Simulation summary

vdW-DF-cx predicts that MnNi5Ag6 (space group Immm) (remark: doubtful: it includes the strain energy of another functional's geometry) has an E_f of 0.29 eV atom⁻¹. r2SCAN+D3(BJ) predicts that C5H10N2O7P2 (space group P-1) (remark: doubtful) has an electron effective mass m* of 8.03 m_e. In experiments on CO2 (Pa-3), the volume is 14.82 Å³/atom (150 K, diffraction). r2SCAN+D3(BJ)-ATM gives carbon dioxide (space group P42/mnm) (started as P42/mnm) a cell volume per atom of 14.1 Å^3/atom. r²SCAN gives Sc3Ga2Al3As8 (space group Cmm2) a m_h* (harmonic average over directions) of 1.181 m_e.